Relaxed structures from a DFT study of interstitial Mo in InSe (R3m)

They can include metastable forms and reference structures, such as a clean host or a free molecule. Learned potentials proposed many of the starting structures, and made any amorphous part.

A periodic cell (In24MoSe24, charge +2, net moment 4 μB), relaxed in DD-RSH-CAM:
49
Lattice="-8.0384 2.3205 -8.4174 -2.0096 -8.1217 -8.4174 -10.048 1.1602 8.4174" pbc="T T T"
In -10.014 -5.816 -14.068
Se -10.063 -3.488 -12.831
Se -6.038 -5.863 -9.798
Se -10.096 -5.791 -9.761
Se -8.095 -2.314 -9.778
Se -12.205 -2.205 -9.593
In -8.036 -4.664 -8.577
In -16.065 -4.696 -8.457
In -12.108 -4.676 -8.477
In -10.003 -1.113 -8.455
In -14.099 -1.096 -8.026
In -8.036 -4.747 -5.794
In -3.969 -4.718 -5.81
In -6.001 -1.091 -5.825
In -12.044 -4.629 -5.665
In -16.066 -4.641 -5.646
In -10.101 -1.144 -5.617
In -12.032 2.259 -5.63
In -14.077 -1.154 -5.262
Se -5.986 -5.775 -4.453
Se -7.907 -2.409 -4.502
Se -4.1 -2.394 -4.498
Se -14.046 -5.802 -4.399
Se -10.02 -5.774 -4.422
Se -9.999 1.135 -4.359
Se -5.998 1.115 -4.406
Se -16.162 -2.375 -4.295
Se -11.975 -2.376 -4.282
Se -14.064 1.256 -4.281
Mo -6.043 -3.443 -2.839
Se -14.062 -1.174 -1.368
Se -16.076 2.374 -1.355
Se -12.001 -4.658 -1.346
Se -1.984 -1.153 -1.296
Se -10.067 -1.146 -1.307
Se -12.07 2.293 -1.325
Se -7.917 -4.568 -1.166
Se -6.041 -1.224 -1.149
In -14.068 -3.523 -0.176
In -16.091 0.015 -0.192
In -12.03 -6.943 -0.034
In -10.084 -3.432 -0.031
In -12.102 -0.026 -0.047
In -8.106 0.039 -0.024
In -3.967 0.016 -0.012
In -10.051 -3.482 2.775
In -12 0.02 2.769
In -8.033 0.008 2.779
Se -10.038 -1.165 4.037

A periodic cell (In24MoSe24, net moment 2 μB), relaxed in DD-RSH-CAM:
49
Lattice="-8.0384 2.3205 -8.4174 -2.0096 -8.1217 -8.4174 -10.048 1.1602 8.4174" pbc="T T T"
In -10.071 -5.831 -14.094
Se -10.006 -3.498 -12.893
Se -12.126 -2.842 -10.351
Se -6.074 -5.604 -9.729
Se -10.031 -5.879 -9.644
Se -8.181 -2.165 -9.644
In -12.056 -4.669 -8.457
In -16.064 -4.601 -8.463
In -8.107 -4.507 -8.465
In -6.078 -1.148 -8.443
In -13.839 -1.182 -8.297
In -10.252 -1.112 -8.267
In -4.029 -4.726 -5.692
In -16.093 -4.609 -5.671
In -8.078 -4.58 -5.679
In -12.056 -4.586 -5.639
In -6.084 -1.152 -5.634
In -14.098 -1.195 -5.512
In -9.995 -1.152 -5.488
Se -6.095 -5.818 -4.485
Se -14.071 -5.765 -4.42
Se -10.049 -5.797 -4.419
Se -4.01 -2.373 -4.428
Se -6.034 1.176 -4.417
Se -16.134 -2.346 -4.312
Se -12.041 -2.34 -4.284
Se -7.983 -2.343 -4.267
Se -14.028 1.175 -4.341
Se -10.066 1.229 -4.345
Mo -4.003 -2.775 -1.737
Se -5.905 -0.942 -1.506
Se -2.129 -0.892 -1.516
Se -12.046 -4.661 -1.271
Se -10.015 -1.174 -1.268
Se -14.073 -1.119 -1.265
Se -16.075 2.335 -1.284
Se -7.898 -4.576 -1.223
Se -12.072 2.262 -1.248
In -9.991 -3.513 -0.056
In -14.049 -3.445 -0.06
In -0.048 -0.062 -0.055
In -4.029 0.215 -0.064
In -7.963 -0.1 0
In -12.042 -0.033 -0.003
In -10.008 -3.477 2.729
In -4.033 -0.029 2.722
In -11.999 0.019 2.794
In -7.997 -0.024 2.802
Se -10.019 -1.176 4.041

A periodic cell (In24MoSe24, charge -2, net moment 2 μB), relaxed in DD-RSH-CAM:
49
Lattice="-8.0384 2.3205 -8.4174 -2.0096 -8.1217 -8.4174 -10.048 1.1602 8.4174" pbc="T T T"
In -10.055 -5.811 -14.059
Se -9.883 -3.591 -12.665
Se -6.086 -5.846 -9.836
Se -8.104 -2.338 -9.842
Se -10.141 -5.859 -9.708
Se -12.094 -2.39 -9.677
In -16.158 -4.722 -8.465
In -8.12 -4.68 -8.477
In -10.033 -1.221 -8.486
In -12.139 -4.724 -8.399
Mo -4.278 -2.474 -6.711
In -6.771 -3.904 -6.168
In -16.073 -4.66 -5.672
In -9.984 -1.214 -5.694
In -14.039 -1.147 -5.69
In -11.927 -4.71 -5.624
In -3.883 -4.694 -5.266
In -5.997 -0.99 -5.282
Se -9.87 -5.714 -4.512
Se -16.054 -2.312 -4.469
Se -12.03 -2.332 -4.477
Se -10.079 1.137 -4.463
Se -14.055 1.18 -4.471
Se -14.043 -5.765 -4.406
Se -6.061 -5.837 -4.329
Se -8.067 -2.322 -4.34
Se -6.028 1.365 -4.232
Se -3.949 -2.26 -3.933
Se -14.074 -1.17 -1.953
Se -12.152 -4.682 -1.28
Se -8.108 -4.682 -1.264
Se -6.103 -1.172 -1.256
Se -16.148 2.24 -1.273
Se -10.173 -1.176 -1.231
Se -2.035 -1.179 -1.244
Se -12.127 2.229 -1.244
In -14.209 -3.276 -0.213
In -15.969 -0.25 -0.221
In -6.077 -3.519 -0.055
In -12.413 -0.19 -0.12
In -4.064 0.04 -0.068
In -10.159 -3.515 -0.046
In -8.147 -0.041 0.017
In -0.021 -0.022 -0.021
In -10.065 -3.471 2.747
In -4.032 0.08 2.724
In -8.034 0.13 2.793
In -12.129 -0.033 2.94
Se -10.019 -1.162 4.011

A periodic cell (In24MoSe24, charge -1, net moment 3 μB), relaxed in DD-RSH-CAM:
49
Lattice="-8.0384 2.3205 -8.4174 -2.0096 -8.1217 -8.4174 -10.048 1.1602 8.4174" pbc="T T T"
In -10.033 -5.793 -14.063
Se -10.02 -3.52 -12.745
Se -10.031 -5.789 -9.693
Se -6.023 -5.796 -9.742
Se -12.057 -2.336 -9.676
Se -8.03 -2.321 -9.737
In -16.078 -4.71 -8.477
In -12.074 -4.682 -8.454
In -7.992 -4.619 -8.46
In -10.011 -1.172 -8.47
In -16.073 -4.729 -5.681
In -12.029 -4.654 -5.666
In -7.986 -4.62 -5.655
In -14.089 -1.178 -5.665
In -10.031 -1.16 -5.68
In -4.044 -4.646 -5.427
In -6.03 -1.158 -5.417
Se -16.122 -2.363 -4.491
Se -12.038 -2.322 -4.451
Se -14.058 1.171 -4.461
Se -10.015 -5.787 -4.403
Se -10.041 1.156 -4.415
Se -6.076 -5.869 -4.314
Se -14.022 -5.735 -4.332
Se -8.105 -2.339 -4.325
Se -6.042 1.217 -4.317
Se -4.009 -2.314 -3.981
Se -14.08 -1.169 -2.002
Se -12.075 -4.654 -1.306
Se -1.988 -1.158 -1.275
Se -10.076 -1.142 -1.322
Se -6.044 -1.145 -1.251
Se -16.095 2.301 -1.3
Se -12.046 2.314 -1.335
Se -8.07 -4.655 -1.246
In -14.066 -3.219 -0.23
In -15.855 -0.144 -0.225
In -12.309 -0.113 -0.237
In -10.112 -3.443 -0.051
In -4.001 0.034 -0.056
In -12.037 -6.952 -0.025
In -6.046 -3.489 -0.036
In -8.097 0.008 -0.042
Mo -14.066 -1.16 1.624
In -10.112 -3.452 2.745
In -8.038 0.028 2.746
In -4.004 0.006 2.735
In -12.035 -0.009 2.996
Se -9.953 -1.177 4.095

A periodic cell (In24MoSe24, charge +1, net moment 1 μB), relaxed in DD-RSH-CAM:
49
Lattice="-8.0384 2.3205 -8.4174 -2.0096 -8.1217 -8.4174 -10.048 1.1602 8.4174" pbc="T T T"
In -10.017 -5.796 -14.086
Se -10.025 -3.476 -12.831
Se -12.03 -2.298 -9.801
Se -10.073 -5.806 -9.729
Se -6.034 -5.822 -9.737
Se -8.08 -2.324 -9.727
In -8.045 -4.655 -8.505
In -16.064 -4.631 -8.494
In -12.102 -4.635 -8.514
In -10.053 -1.159 -8.415
In -14.087 -1.153 -8.284
In -8.015 -4.709 -5.714
In -3.991 -4.675 -5.707
In -16.057 -4.635 -5.683
In -12.058 -4.641 -5.702
In -6.024 -1.137 -5.741
In -10.015 -1.17 -5.567
In -12.034 2.329 -5.587
In -14.044 -1.153 -5.482
Se -10.048 -5.815 -4.457
Se -14.054 -5.779 -4.382
Se -7.883 -2.438 -4.363
Se -4.127 -2.389 -4.369
Se -16.084 -2.337 -4.371
Se -5.998 1.148 -4.429
Se -10.005 1.171 -4.362
Se -5.991 -5.696 -4.301
Se -12.02 -2.363 -4.343
Se -14.066 1.202 -4.344
Mo -6.026 -3.402 -2.544
Se -8.126 -4.68 -1.467
Se -6.002 -1.061 -1.412
Se -12.043 -4.645 -1.308
Se -14.075 -1.172 -1.31
Se -10.106 -1.146 -1.289
Se -16.074 2.335 -1.329
Se -12.079 2.267 -1.304
Se -2.009 -1.164 -1.249
In -14.074 -3.503 -0.084
In -10.032 -3.468 -0.067
In -16.102 0.004 -0.113
In -8.062 -0.022 -0.086
In -12.036 -6.955 -0.045
In -12.115 -0.025 0.021
In -4.011 0.009 -0.008
In -10.027 -3.485 2.741
In -8.037 -0.021 2.724
In -12.05 0.002 2.854
Se -10.024 -1.181 4.033

A periodic cell (In24MoSe24, charge +1, net moment 3 μB), relaxed in DD-RSH-CAM:
49
Lattice="-8.0384 2.3205 -8.4174 -2.0096 -8.1217 -8.4174 -10.048 1.1602 8.4174" pbc="T T T"
In -10.015 -5.81 -14.082
Se -10.034 -3.489 -12.835
Se -6.024 -5.806 -9.754
Se -12.011 -2.314 -9.8
Se -10.092 -5.781 -9.723
Se -8.077 -2.326 -9.719
In -16.078 -4.679 -8.483
In -8.039 -4.666 -8.51
In -12.116 -4.637 -8.489
In -10.038 -1.142 -8.423
In -14.102 -1.127 -8.278
In -5.993 -1.12 -5.751
In -8.002 -4.721 -5.717
In -3.994 -4.694 -5.722
In -16.056 -4.641 -5.676
In -12.059 -4.646 -5.683
In -10.052 -1.168 -5.58
In -12.011 2.332 -5.601
In -14.049 -1.151 -5.484
Se -14.056 -5.803 -4.394
Se -10.036 -5.793 -4.438
Se -7.886 -2.409 -4.406
Se -4.111 -2.393 -4.384
Se -16.093 -2.342 -4.377
Se -9.993 1.145 -4.363
Se -5.991 1.145 -4.419
Se -14.056 1.207 -4.36
Se -5.986 -5.732 -4.319
Se -12.024 -2.368 -4.335
Mo -6.073 -3.408 -2.574
Se -8.146 -4.715 -1.402
Se -12.049 -4.647 -1.311
Se -14.066 -1.168 -1.326
Se -10.075 -1.151 -1.297
Se -2.007 -1.164 -1.265
Se -6.016 -1.01 -1.325
Se -16.092 2.324 -1.332
Se -12.071 2.275 -1.31
In -14.075 -3.493 -0.094
In -10.057 -3.465 -0.057
In -16.088 -0.001 -0.121
In -12.043 -6.954 -0.042
In -12.095 -0.028 -0.006
In -8.082 0.02 -0.05
In -3.985 0.04 0.006
In -10.039 -3.487 2.746
In -8.035 -0.004 2.749
In -12.043 -0.012 2.817
Se -10.027 -1.179 4.028

A periodic cell (In24MoSe24, charge +1, net moment 3 μB), relaxed in DD-RSH-CAM:
49
Lattice="-8.0384 2.3205 -8.4174 -2.0096 -8.1217 -8.4174 -10.048 1.1602 8.4174" pbc="T T T"
In -10.036 -5.813 -14.074
Se -10.08 -3.489 -12.815
Se -6.043 -5.962 -9.753
Se -10.105 -5.81 -9.75
Se -8.075 -2.374 -9.766
Se -12.211 -2.205 -9.622
In -8.023 -4.724 -8.553
In -12.109 -4.654 -8.472
In -10.021 -1.119 -8.516
In -16.082 -4.693 -8.409
In -14.084 -1.069 -8.053
In -8.005 -4.719 -5.767
In -3.994 -4.673 -5.757
In -5.982 -1.1 -5.821
In -12.039 -4.622 -5.663
In -10.132 -1.087 -5.7
In -16.064 -4.663 -5.608
In -18.096 -1.161 -5.603
In -14.076 -1.128 -5.287
Se -7.93 -2.372 -4.533
Se -4.014 -2.31 -4.512
Se -14.017 -5.791 -4.385
Se -10.011 -5.784 -4.441
Se -9.996 1.129 -4.355
Se -6.026 1.112 -4.403
Se -5.987 -5.556 -4.259
Se -16.146 -2.378 -4.285
Se -11.966 -2.348 -4.319
Se -14.013 1.279 -4.299
Mo -6.111 -3.367 -2.837
Se -1.903 -1.181 -1.411
Se -12.032 -4.666 -1.314
Se -6.13 -1.259 -1.287
Se -14.063 -1.207 -1.346
Se -10.082 -1.193 -1.332
Se -12.085 2.323 -1.321
Se -16.054 2.351 -1.344
Se -7.984 -4.594 -1.095
In -16.088 -0.004 -0.185
In -14.109 -3.565 -0.131
In -12.077 -0.012 -0.078
In -10.112 -3.459 0.018
In -3.947 -0.196 -0.045
In -8.151 0.007 -0.041
In -11.971 0.044 2.727
In -7.995 -0.009 2.773
In -3.935 0.035 2.772
Se -10.012 -1.145 4.031
In -10.021 1.148 8.372

A periodic cell (In24MoSe24, charge +1, net moment 5 μB), relaxed in DD-RSH-CAM:
49
Lattice="-8.0384 2.3205 -8.4174 -2.0096 -8.1217 -8.4174 -10.048 1.1602 8.4174" pbc="T T T"
In -10.031 -5.809 -14.061
Se -10.085 -3.48 -12.811
Se -6.025 -5.86 -9.794
Se -10.091 -5.836 -9.768
Se -8.08 -2.327 -9.77
Se -12.155 -2.29 -9.607
In -8.044 -4.688 -8.588
In -10.04 -1.139 -8.479
In -16.078 -4.698 -8.42
In -12.067 -4.689 -8.442
In -14.068 -1.166 -8.093
In -8.066 -4.698 -5.806
In -3.979 -4.671 -5.784
In -5.998 -1.092 -5.824
In -10.121 -1.118 -5.674
In -16.066 -4.656 -5.616
In -12.041 -4.645 -5.639
In -12.003 2.315 -5.619
In -14.065 -1.15 -5.329
Se -7.983 -2.345 -4.574
Se -4.056 -2.336 -4.51
Se -14.042 -5.8 -4.37
Se -10.003 -5.779 -4.403
Se -6.017 -5.696 -4.435
Se -6.02 1.114 -4.396
Se -16.142 -2.361 -4.304
Se -11.984 -2.364 -4.3
Se -10.003 1.139 -4.348
Se -14.045 1.25 -4.306
Mo -6.108 -3.42 -2.872
Se -14.038 -1.165 -1.356
Se -12.017 -4.672 -1.321
Se -10.038 -1.187 -1.314
Se -1.99 -1.159 -1.323
Se -12.065 2.325 -1.308
Se -16.07 2.368 -1.347
Se -6.022 -1.255 -1.157
Se -7.98 -4.601 -1.131
In -14.069 -3.514 -0.153
In -16.078 0.012 -0.186
In -12.043 -0.006 -0.068
In -10.098 -3.458 0.011
In -8.082 0.002 -0.022
In -3.964 -0.003 -0.013
In -11.995 0.036 2.742
In -10.065 -3.468 2.811
In -8.03 0.008 2.785
Se -10.037 -1.146 4.054
In -10.039 1.146 8.384
